DFT results

hybrid DFT (HSE06) gives ordered Mo0.25W0.75S2 [R3m] (-2.25% isotropic strain within the (0001) plane) a computed band gap of 1.53 eV. Experiment gives Mo0.25W0.75S2 (R3m) a band gap of 2.27 eV (nanostructure, 1 layer, 295 K, scanning tunnelling spectroscopy).